{"formula": "BiTaS4", "sg": "P-6m2", "case": "substitutional Pb impurity at the Bi site (PbBi), 1/4 substitution", "xc": "LDA", "electronic density of states near the Fermi level (within about 0.4 eV) [states/eV per atom]": 0.656}
{"formula": "MgCdZn2O4", "sg": "Amm2", "xc": "r²SCAN", "electron band mass [mₑ]": 0.23}
{"formula": "ZrMoS4", "sg": "Pmmn", "case": "substitutional Hf impurity at the Zr site (HfZr), 1/4 substitution", "xc": "PBE+D3(BJ)", "electronic density of states near the Fermi level (within about 0.4 eV) [states/eV per atom]": 0.555}
{"formula": "TiMoN2", "sg": "P-6m2", "case": "(11-20) surface, 5.7 Å thin film", "xc": "PBEsol", "mean nearest-neighbor separation [Å]": 2.032, "film thickness t from the outermost nuclear positions [Å]": 4.160, "shortest interatomic distance [Å]": 1.972}
{"formula": "Fe7Co", "sg": "Im-3m", "case": "Ru substituting for Co, 1 in 4", "xc": "PBEsol", "electronic density of states near the Fermi level (within about 0.4 eV) [states/eV per atom]": 0.883, "near-E_F spin polarization [%]": 20.80, "total spin moment per cell [Bohr magnetons]": 69.57, "max. atomic spin moment m_s [Bohr magnetons]": 2.336}
{"formula": "Fe6PtNi", "sg": "Fm-3m", "case": "neutral antisite Fe on the Ni sublattice (FeNi), 32-atom supercell, referenced to the pure elements", "xc": "PET-OMat-S (machine-learned potential)", "defect formation enthalpy ΔH_f [eV]": 0.50}
{"formula": "rutile germanium dioxide", "case": "(1 0 0) surface, 6.6 Å thin film", "xc": "LAK", "remark": "doubtful: it includes the strain energy of another functional's geometry", "surface energy [J m⁻²]": 1.18}
{"formula": "W2Mo2Se3Te5", "sg": "Pm", "case": "substitutional Bi impurity at the Te site (BiTe) (site 3 of 5), 1/10 substitution", "xc": "r²SCAN+D3(BJ)", "electronic density of states near the Fermi level (within about 0.4 eV) [states/eV per atom]": 0.333}
{"formula": "stibnite (antimony trisulfide)", "xc": "r²SCAN+D3(BJ)", "cell parameter a [Å]": 11.44, "b lattice parameter [Å]": 3.833, "c lattice constant [Å]": 11.16, "density [g/cm^3]": 4.610, "mean nearest-neighbor separation [Å]": 2.506, "average spacing between adjacent layers [Å]": 5.720, "experimental value": "a = 11.292, b = 3.828, c = 11.205 Å (128 K, diffraction, on the paper's own axes), density = 4.6276 g/cm³ (stibnite, X-ray)"}
{"formula": "cuprous chromite (CuCrO2)", "sg": "C2/m", "case": "substitutional In impurity at the Cr site (InCr), 1/8 substitution", "xc": "AM05", "total spin moment per cell [Bohr magnetons]": 3, "max. atomic spin moment m_s [Bohr magnetons]": 2.625}
{"formula": "Mg5Zn", "sg": "P2/m", "case": "substitutional Li impurity at the Zn site (LiZn), 1/4 substitution", "xc": "PBEsol", "ΔE_sub [eV]": -0.12}
{"formula": "Ge7Si", "sg": "P3m1", "case": "substitutional P impurity at the Si site (PSi), 1/4 substitution", "xc": "PBE", "remark": "doubtful", "total spin moment per cell [Bohr magnetons]": 0.420, "max. atomic spin moment m_s [Bohr magnetons]": 0.027}
{"formula": "Sr2TiVO6", "sg": "P4/mmm", "xc": "PBE", "electronic density of states near the Fermi level (within about 0.4 eV) [states/eV per atom]": 0.237, "near-E_F spin polarization [%]": 66.54}
{"formula": "aluminum thiophosphate (AlPS4)", "sg": "I222", "case": "substitutional I impurity at the S site (IS), x_I = 25%", "xc": "optB88-vdW", "remark": "doubtful", "total spin moment per cell [Bohr magnetons]": 0.256, "max. atomic spin moment m_s [Bohr magnetons]": 0.080}
{"formula": "LiNbO3-type lithium tantalate", "xc": "PBEsol", "cell parameter a [Å]": 5.144, "c lattice constant [Å]": 13.78, "density [g/cm^3]": 7.442, "mean nearest-neighbor separation [Å]": 1.945, "average distance from Li to its 6 nearest neighbors [Å]": 2.162, "experimental value": "a = 5.153, c = 13.781 Å (diffraction), density = 7.454 g/cm³ (R3c)"}
{"formula": "GeSi4", "sg": "C2", "xc": "PBEsol", "calculated energy gap [eV]": 0.44, "experimental value": "Si0.8Ge0.2 (alloy, amorphous): optical gap = 1.62 eV (film, hydrogenated (a-Si1-xGex:H), glow discharge)"}